DFT results

When Ir$_{3}$Fe [Pm$\bar{3}$m] is calculated with PET-OMat-S (machine-learned potential) (remark: not the ground state), the formation enthalpy is -0.04 eV/atom. We ran PBE on Er8 Fe1 Ge2 Sb4 [I-42m] and found that its lattice parameter along the a axis is 11.31 Å and its lattice parameter c is 5.730 Å. We ran PW91 on wurtzite AlN (under an applied pressure of 10 GPa) and found that its elastic constant C$_{33}$ is 386.8 GPa and its elastic constant C$_{44}$ is 116.6 GPa. In the lab, AlN (P63mc) at ambient pressure shows a C44 of 118 GPa. In the lab, AlN (wurtzite, P63mc) at ambient pressure shows a C33 of 395 GPa. We ran LDA on CuSbF$_{2}$Br$_{2}$ [P4mm] and found that its formation enthalpy is -1.27 eV/atom. We ran PBEsol on a nanosheet of GeSb$_{2}$STe$_{3}$ (uniaxially strained by -0.8% along a shortest lattice vector) and found that its energy relative to the unstrained structure is 0.493 meV/atom and its σ$_{2D}$ (uniaxial, tensile positive) is -0.776 N/m. When GaLiSTe [Pm] is calculated with PET-OMat-S (machine-learned potential) (remark: doubtful: the cell's symmetry or starting geometry may have kept it from a lower structure), the formation enthalpy is -0.63 eV/atom. When Fe$_{2}$KAs$_{2}$ [I4/mmm] (-3% uniaxial deformation along [110]) is calculated with PBE, the lattice parameter along the a axis is 3.677 Å, the lattice parameter c is 14.53 Å, the density is 5.086 g/cc, the mean nearest-neighbor separation is 2.548 Å, the shortest bond length from K to its first coordination sphere is 3.354 Å and the first-shell K bond distance (max.) is 4.070 Å. Experiment gives unstrained Fe2KAs2 (ThCr2Si2-type tetragonal (122-type), I4/mmm) a = 3.841, c = 13.837 Å (powder). We ran PBEsol on Al$_{3}$GaIn$_{2}$N$_{6}$ [Cm] (-1.5% (001) biaxial strain) and found that its m$_{e}$* is 0.21 mₑ. When fcc Ti (-3% (110) biaxial strain) is calculated with optB88-vdW, the calculated energy gap is 0.00 eV. In experiments on unstrained Ti (P63/mmc), the band gap is 0 eV (a metal, no gap). When In3GaP4 [R3m] is calculated with PET-OMat-S (machine-learned potential), the atomic volume is 25.0 Å³/atom. We ran WC on a sheet of Mo2SeTe3 (-1% uniaxial strain along a shortest lattice vector) (remark: doubtful) and found that its EA is 3.94 eV. We ran PBEsol on PtTiSi [Pnma] (+1% (010) biaxial strain) and found that its energy relative to the unstrained structure is 2.901 meV/atom and its mean biaxial stress (tension positive) is 3.133 GPa. When Ga$_{2}$SrH$_{2}$ [P$\bar{3}$m1] is calculated with r2SCAN, the atomic volume is 15.7 Å³/atom. In the lab, it shows a volume of 15.71 Å³/atom (diffraction). We ran PBEsol on NbTaLi$_{2}$O$_{6}$ [R$\bar{3}$] and found that its directional harmonic mean hole mass ⟨1/m$_{h}$*⟩⁻¹ is 1.652 mₑ. When TiPtSe4 [P-3m1] (+2% biaxial strain in the (0001) plane, other dimensions held) is calculated with rev-vdW-DF2, the DOS within ~0.2 eV of E$_{F}$ is 0.315 states/eV per atom, the energy relative to the unstrained structure is 8.430 meV/atom and the mean biaxial stress (tension positive) is 3.107 GPa. We ran WC on NaNbO3 [Amm2] (-1% uniaxial strain along [010]) (remark: doubtful) and found that its directional harmonic mean hole mass ⟨1/m$_{h}$*⟩⁻¹ is 1.594 mₑ. We ran PBEsol on Sn$_{2}$W [P6$_{2}$22] and found that its Voigt–Reuss–Hill shear modulus is 74.99 GPa, its polycrystalline Young's modulus (Hill) is 192.2 GPa, its elastic constant C$_{11}$ is 246.3 GPa, its elastic constant C$_{12}$ is 78.50 GPa, its elastic constant C$_{13}$ is 101.0 GPa and its elastic constant C$_{33}$ is 272.7 GPa. We ran r2SCAN on NaMoCs$_{2}$F$_{6}$ [Fm$\bar{3}$m] and found that its Voigt–Reuss–Hill shear modulus is 21.77 GPa, its polycrystalline Young's modulus (Hill) is 55.66 GPa, its elastic constant C$_{11}$ is 68.62 GPa, its elastic constant C$_{12}$ is 28.56 GPa, its elastic constant C$_{44}$ is 23.01 GPa and its maximum local spin moment is 1.720 μB. When Co$_{2}$PrEr$_{2}$Ge$_{2}$ [Pbcm] is calculated with PBE, the lattice parameter along the a axis is 5.613 Å, the unit-cell edge length b is 7.765 Å and the lattice parameter c is 12.79 Å. When MoWS$_{2}$Se$_{2}$ [P$\bar{6}$m2] (+3.6% equibiaxial strain in (0001), other strain components zero) is calculated with LDA (remark: doubtful: the gap is so narrow that the bands may be crossed or inverted), the calculated E$_{g}$^dir is 0.358 eV. In experiments on MoWS2Se2 (alloy, P63/mmc), the optical gap is 1.74 eV (nanostructure, UV-Vis absorbance). When galena (PbS) [Fm$\bar{3}$m] is calculated with MS2 (remark: without LO-TO splitting), the ω$_{max}$(Γ) is 73 cm⁻¹. Measurements on it find a highest zone-centre phonon of 65.04 cm⁻¹ (300 K, zone-centre TO phonon). We ran PBEsol on BeSiCO [Amm2] and found that its m$_{e}$* is 0.29 mₑ. When hexagonal NiMg$_{2}$ (+1.5% (10$\bar{1}$0) biaxial strain) is calculated with EAM (force field), the energy relative to the unstrained structure is 1.976 meV/atom and the mean biaxial stress (tension positive) is 1.072 GPa. When Ni$_{2}$GeO$_{4}$ [Fd$\bar{3}$m] (-0.75% (001) biaxial strain) is calculated with PBEsol, the calculated energy gap is 0.57 eV.